Mg₂OS [Pmmn] by DFT-HSE06 → calculated band gap 4.36 eV
Sc₃GaAl₂N₆ [P3̄m1] by rSCAN → calculated band gap 1.38 eV
selenious anhydride (SeO₂) [P2₁2₁2₁] by HISS → calculated band gap 5.47 eV
LaNiCuGa [R3m], +1.5% uniaxial strain along [1-100] by r2SCAN+rVV10 → calculated band gap 0.00 eV
LiVF₆ [C2/m] by DFT-HSE06 → calculated band gap 4.89 eV
ordered LiTe₀.₂₅S₀.₇₅ [P1] by DFT-PBEsol → calculated band gap 1.17 eV
Pd₃FeCu₂ [P4/mmm] by r2SCAN+SOC → calculated band gap 0.00 eV
In₃AlP₂Sb₂ [Pmm2], on the lattice of In3AlAs2Sb2 by DFT-PBEsol → calculated band gap 0.00 eV
NaBaAs [P6₃/mmc] by DFT-HSE06 → calculated band gap 0.24 eV
Sr₃Al₂S₆ [I4/mmm] by TM → calculated band gap 0.00 eV
LaAg5 [F-43m] by MS2 → calculated band gap 0.00 eV
ordered Cd₀.₅Hg₀.₅Se [Cm], -1.5% biaxial strain in the (001) plane by PBEsol+D3(BJ) → calculated band gap 0.00 eV
RbBa2TaO5 [Immm], +1.6% biaxial strain in the (010) plane, other dimensions held by evGW0@PBEsol → calculated band gap 4.69 eV
Y₄Se₃STe₂ [C2] by RS-DDH → calculated band gap 2.43 eV
NbInGa [Cmcm] by BEEF-vdW → calculated band gap 0.00 eV
YCuZn4 [R3m] by DFT-HSE06 → calculated band gap 0.00 eV
Hf₄ZnO₂S [P6̄m2] by DFT-PBEsol → calculated band gap 0.00 eV
ordered Cd₀.₈₇₅Hg₀.₁₂₅Te [P3m1] by DFT-HSE06 → calculated band gap 1.14 eV
Hf₃ZrNb₂N₆ [P6̄m2] by DFT-PBEsol → calculated band gap 0.00 eV
ordered Si₀.₅Ge₀.₂₅Sn₀.₂₅ [Fmm2] by ωB97X → calculated band gap 4.29 eV
bismuth trisulfide (Bi₂S₃) [R3̄c] by DFT-r2SCAN → calculated band gap 1.28 eV; vs measured: Bi2S3 (orthorhombic, Pnma): band gap 1.3 eV
PtMn [P4/mmm], +0.8% uniaxial strain along [001] by DFT-HSE06 → calculated band gap 0.00 eV; vs measured: unstrained PtMn (P4/mmm): band gap 0 eV (metallic, no gap)
CuAg₂C₃N₃Se₃ [Cm] by DFT-PBEsol → calculated band gap 1.66 eV
TiGeO₄ [I4̄m2] by SG4 → calculated band gap 2.49 eV